Simulation summary

When fergusonite lutetium niobate (+1% biaxial strain in the (001) plane) is calculated with HSE06+BSE (remark: doubtful), the binding energy of the lowest direct exciton is 0.835 eV, the energy of the lowest bright exciton is 4.857 eV and the refractive index at 589 nm with excitons is 2.228.

We ran HSE06 on Mg6NPSb2 (Fm-3m, cubic) (on the lattice of Mg6NPBi2) and found that its mean distance to the nearest neighbour is 2.399 Å and its mean distance from the Sb site to its 12 nearest neighbours is 3.280 Å.

When AgInGa4S4Se4 (P-42m, tetragonal) (+1.5% shear strain between [110] and [001]) is calculated with HSE06, the lowest optical phonon at the zone centre (negative if imaginary) is 41.03 cm⁻¹.

We ran PBEsol+DMFT on Ti4Si3GeS4 (I-42m, tetragonal) and found that its largest lasting moment of a d shell in the paramagnet is 0.069 μB, its largest instantaneous moment of a d shell is 1.558 μB and its mass enhancement of the quasiparticles is 1.130.

We ran PBEsol on MoSn2 (I4/mcm) (remark: without LO-TO splitting) and found that its highest zone-center phonon frequency is 225 cm-1.

We ran AM05 on BeHgS2 (Pmc21, orthorhombic) and found that its hole mass (harmonic mean over directions) is 0.465 m_e.

When BaIrGe3 (I4mm, tetragonal) is calculated with PBEsol, the density of states within about 0.2 eV of the Fermi level is 0.360 states/eV per atom, the Drude plasma energy (mean over directions) is 3.902 eV, the Drude plasma energy (in the basal plane) is 3.611 eV, the Drude plasma energy (along c) is 4.427 eV, the resistivity times mean free path, ρλ (mean over directions) is 20.50 10⁻¹⁶ Ω m² and the resistivity times mean free path, ρλ (in the basal plane) is 24.66 10⁻¹⁶ Ω m².

When HfNb2WP4 (Pmm2, orthorhombic) is calculated with r2SCAN+SOC, the volume is 16.0 Å³/atom.

We ran PBEsol on Mn2CoGe (F-43m, cubic) (-1.5% uniaxial strain along [001]) and found that its density of states within about 0.2 eV of the Fermi level is 0.817 states/eV per atom, its mean Fermi velocity is 1.254 10⁵ m/s, its spin polarisation near the Fermi level is 97.23 %, its largest spin moment on one atom is 2.623 μB, its energy relative to the unstrained cell is 0.900 meV/atom and its uniaxial stress, positive in tension is -1.930 GPa.

We ran LDA on CoNi2Ag (R-3m, rhombohedral) (remark: doubtful: it includes the strain energy of another functional's geometry) and found that its formation energy is 0.23 eV/atom.

We ran SOGGA11 on W4S5Se3 (P3m1, trigonal) (at 0.5 GPa) and found that its calculated band gap is 0.79 eV.

When Ti6PtSn2 (P-62m, hexagonal) is calculated with HSE06, the formation energy is -0.48 eV/atom.

When TiTaSnSe6 (P3m1, trigonal) is calculated with rVV10, the volume is 24.2 Å³/atom.

When Li2HfZnIn2 (I4mm, tetragonal) is calculated with OFR2, the density of states within about 0.4 eV of the Fermi level is 0.358 states/eV per atom.

We ran PBEsol on Sr3Se2Te (P-3m1) and found that its bulk modulus is 42 GPa.

We ran r2SCAN+D4 on Hg2CdZnTe4 (I-4, tetragonal) and found that its formation energy is -0.36 eV/atom.

We ran r2SCAN on Al4PN3 (P-43m, cubic) and found that its density is 2.980 g/cm³, its mean distance to the nearest neighbour is 1.992 Å, its lattice constant a is 4.654 Å, its mean distance from P to its 4 nearest neighbours is 2.196 Å and its mean distance from N to its 4 nearest neighbours is 1.962 Å.

We ran SevenNet-0 (machine-learned potential) on Y3Lu5O4 (C2, monoclinic) and found that its lowest optical phonon at the zone centre (negative if imaginary) is 45.05 cm⁻¹.

When MgCdTe2 (P-4m2, tetragonal) (+1.2% biaxial strain in the (001) plane) is calculated with AM05, the volume is 34.5 Å³/atom.

We ran MACE-MPA-0+D3(BJ) (machine-learned potential) on MgZn5SSe5 (Pm, monoclinic) (remark: without LO-TO splitting) and found that its highest zone-center phonon frequency is 336 cm-1.

When Ca3BN3 (P4/mmm) is calculated with LDA, the formation energy is -1.37 eV/atom.

When silver thiophosphate (Pmn21, orthorhombic) is calculated with r2SCAN, the calculated band gap is 1.52 eV. In the lab, it shows a band gap of 2.43 eV (powder, diffuse reflectance).

We ran PBEsol+DMFT on BaCu3O4 (Cmmm, orthorhombic) (+4.5% uniaxial strain along [001]) and found that its largest lasting moment of a d shell in the paramagnet is 0.458 μB, its largest instantaneous moment of a d shell is 0.911 μB and its mass enhancement of the quasiparticles is 3.223.

When TiHfTaGe6 (P2, monoclinic) (at 1.5 GPa) is calculated with PBEsol, the lowest optical phonon at the zone centre (negative if imaginary) is 82.69 cm⁻¹.